r2SCAN gives In6P2As3Sb (space group P3m1) (+2% biaxial strain in the (0001) plane) a lattice parameter a of 4.057 Å, a length of lattice vector c of 19.83 Å, a D_calc of 6.445 g/cc, a mean nearest-neighbor separation of 2.804 Å, a shortest bond length from Sb to its first coordination sphere of 3.085 Å and a longest Sb–neighbour distance in the first coordination sphere of 3.126 Å. PBE predicts that Rb2Li2AsBr (space group R3m) has an average electron effective mass of 0.24 m0. r2SCAN gives ordered In0.75Al0.25P (space group Cm) a ⟨d⟩ from the In site to its 4 NNs of 2.546 Å. PBEsol gives La3FeAl2O9 (space group Cmmm) (+3% biaxial strain in the (001) plane) a magnetic moment per atom of 0.3 Bohr magnetons per atom. SevenNet-l3i5 (machine-learned potential) gives CuInS2 (space group R-3m) a formation energy per atom of -0.3 eV per atom. Experimentally, CuInS2 (I-42d) has a formation enthalpy of -222 kJ/mol, or -0.574 eV per atom (give or take 0.034, from 902 to 1,110 K, by Knudsen-cell mass spectrometry). SevenNet-0 (machine-learned potential) predicts that VMnZnAl9 (space group P-6m2) has a formation energy per atom of -0.1 eV per atom. PET-OMat-S (machine-learned potential) predicts that In4CN3 (space group Pm-3m) has a volume per atom of 13 Å³ per atom. rev-vdW-DF2 gives GaVSi2 (space group R3m) a formation energy per atom of 0.2 eV per atom. PBE predicts that MgSn2Zn5Te8 (space group P3m1) has a volume per atom of 33 Å³ per atom. r2SCAN predicts that WCS (space group C2/m) (at 7.5 GPa) has a lattice parameter a of 8.283 Å, a unit-cell edge length b of 3.061 Å, a length of lattice vector c of 6.451 Å, a D_calc of 10.94 g/cc, a mean nearest-neighbor separation of 2.056 Å and a shortest bond length from W to its first coordination sphere of 2.174 Å. PBEsol predicts that NiRu (space group Pm-3m) (at 1.5 GPa) has a volume per atom of 12 Å³ per atom. r2SCAN+D3(BJ) predicts that Janus SnSSe (space group P3m1) (+2.4% biaxial strain in the (0001) plane) has a calculated lowest direct band-gap energy E_dir of 0.995 eV. rigid-ion Morse (force field) gives Ba2TiSnO6 (space group P4mm) (remark: doubtful) a volume per atom of 13 Å³ per atom. PBE gives MgCd2Se3 (space group I-4m2) (remark: doubtful) a total (electronic + ionic) dielectric constant of 10. r2SCAN+rVV10 gives ordered Sc0.25Ga0.5Al0.25N (space group Pm) a hole effective mass (harmonic mean over directions) of 2.157 m0. PBEsol gives GeSi2N4 (space group Imma) (+2.4% uniaxial strain along [100]) a lattice parameter a of 5.718 Å, a unit-cell edge length b of 5.610 Å, a length of lattice vector c of 7.842 Å, a D_calc of 4.880 g/cc, a mean nearest-neighbor separation of 1.835 Å and a shortest bond length from Si to its first coordination sphere of 1.797 Å. PBE+D3(BJ) predicts that kesterite-type Cu2ZnSnS4 (+2% biaxial strain in the (001) plane, other dimensions held) has a ΔE vs. the undeformed cell of 7.441 meV/atom and an average in-plane normal stress (+ tensile, − compressive) of 3.084 GPa. PBEsol predicts that LaBrCl2 (space group Pm) (+3% uniaxial strain along [100]) has a ΔE vs. the undeformed cell of 2.417 meV/atom and a σ (uniaxial, tension positive) of 0.933 GPa. LDA gives ordered Zr0.5Ti0.5O2 (space group P2_1) (+3% uniaxial strain along [010], other dimensions held) (remark: doubtful) a hole effective mass (harmonic mean over directions) of 1.543 m0. rigid-ion Morse (force field) gives anatase-type ZrO2 (space group I41/amd) (-2.25% uniaxial strain along [001]) a ΔE vs. the undeformed cell of 4.144 meV/atom and a σ (uniaxial, tension positive) of -4.133 GPa. PET-MAD-S 1.6 (machine-learned potential) gives ZrTa2 (space group I4/mmm) a volume per atom of 20 Å³ per atom. PBE gives ordered GeS0.5Se1.5 (space group C2) (remark: without LO-TO splitting) a top zone-centre optical mode of 347 cm⁻¹. r2SCAN+D3(BJ)-ATM predicts that Ca3Cu2O4Cl2 (space group I4/mmm) (+1.2% uniaxial strain along [001]) has a DOS near EF (about ±0.4 eV) of 0.137 states/eV per atom. PBEsol gives PdRuCo8 (space group P2/m) (-3% biaxial strain in the (010) plane, other dimensions held) a mean nearest-neighbor separation of 2.379 Å, a shortest bond length from Pd to its first coordination sphere of 2.458 Å and a longest Pd–neighbour distance in the first coordination sphere of 2.530 Å.